With hybrid DFT (HSE06), we obtain for Pb₄CdSe₂Te₃ [R3m, #160] a computed smallest direct gap of 1.115 eV.
With hybrid DFT (HSE06), we obtain for Y₈Si₅C [I-4, #82] a formation energy of -0.71 eV/atom.
With r2SCAN+SOC, we obtain for InGa₄P₂Sb₃ [R3m, #160] (under 1 GPa pressure) a density of states within about 0.2 eV of the Fermi energy of 0.017 states/eV per atom.
With rMS-RPBEl, we obtain for titanium diselenide [Pbcn, #60] (under biaxial strain of -1.6% in the (001) plane) a volume of 21.9 Å³ per atom. Measurements on unstrained TiSe2 (P-3m1) find a volume of 21.60 Å³/atom (diffraction).
With PET-MAD-S 1.6 (machine-learned potential), we obtain for WVRu6 [P-6m2] a volume of 13.8 Å³ per atom.
With hybrid DFT (HSE06), we obtain for K₂NaZnF₆ [Fm-3m, #225] a volume of 14.6 Å³ per atom.
Calculations on Ti2InN [R-3m] (on the lattice of Hf2InN) with hybrid DFT (HSE06) (remark: without LO-TO splitting) yield a maximum zone-center phonon frequency (no LO-TO splitting) of 517 cm^-1.
Calculations on LiBaAgVSe4 [I-4] with DFT (r2SCAN) yield a density of states within about 0.2 eV of the Fermi energy of 0.386 states/eV per atom, a spin polarization near EF of 99.81 % and a largest atomic spin magnetic moment of 1.184 μB.
With GLLB-SC, we obtain for hafnia [Pbcn, #60] a computed smallest direct gap of 7.916 eV. In the lab, HfO2 (phase not stated) shows a smallest direct gap of 5.9 eV.
With MACE-MPA-0+D3(BJ) (machine-learned potential), we obtain for Zn₆SeTe₅ [R3, #146] a formation energy of -0.43 eV/atom.
With hybrid DFT (HSE06), we obtain for Al5P4As [I-4m2] a computed smallest direct gap of 2.352 eV.
With DFT (PBEsol), we obtain for Na₂HfWO₆ [R-3, #148] a computed smallest direct gap of 2.465 eV.
Calculations on ordered Mg₀.₈Zn₀.₂Se [R3m, #160] (+3% [1-100] uniaxial strain, lateral dimensions fixed) with DFT (PBEsol) yield a lowest optical phonon frequency at Γ (imaginary shown as negative) of 32.18 cm^-1.
With hybrid DFT (HSE06), we obtain for Rh₃P₂ [P-4m2, #115] a computed band gap of 0.00 eV.
Calculations on Cu₂SnCl₆ [R3, #146] (under biaxial strain of +1.5% in the (0001) plane) with PBEsol+D3(BJ) yield a computed smallest direct gap of 0.725 eV.
Calculations on Hg3SnSeTe3 [P4/mmm] with HSEsol yield a volume of 26.8 Å³ per atom.
Calculations on La3FeBi [R3m] (+2% biaxial strain in the (0001) plane) with DFT (PBEsol) yield a density of states within about 0.2 eV of the Fermi energy of 0.879 states/eV per atom, an energy relative to the unstrained structure of 7.824 meV atom⁻¹ and an average in-plane stress (σxx + σyy)/2 (tensile > 0) of 2.139 GPa.
With PET-OMat-S (machine-learned potential), we obtain for CdSiBi2 [I-42d] (+2% uniaxial strain along [100]) a volume of 35.3 Å³ per atom.
Calculations on Al₂NP [Pmc2₁, #26] with DFT (PBEsol) (remark: doubtful) yield a total (electronic + ionic) dielectric constant of 12.3.
With PET-MAD-S 1.6 (machine-learned potential), we obtain for Zr2TiAu [P42/mmc] a bulk elastic modulus of 114 GPa.
Calculations on wurtzite-derived Mg₂SbN₃ (-1.6% axial strain in the [001] direction) with DFT (r2SCAN) yield a volume of 13.4 Å³ per atom.
With DFT (PBEsol), we obtain for K2BrCl [Cmmm] a volume of 47.2 Å³ per atom.
Calculations on Ba₂CuAg [R3m, #160] with PET-OMat-S (machine-learned potential) yield a c44 of 3.71 GPa, a polycrystalline Poisson's ratio ν (Hill average) of 0.222, a longitudinal wave velocity of the polycrystalline aggregate of 2.035 km s⁻¹, a transverse wave speed cT in a polycrystalline solid of 1.216 km s⁻¹ and a Debye characteristic temperature from elastic data of 116.6 K.
Calculations on Mo₅Al [Cmmm, #65] with r2SCAN-L yield a density of states within about 0.2 eV of the Fermi energy of 0.969 states/eV per atom.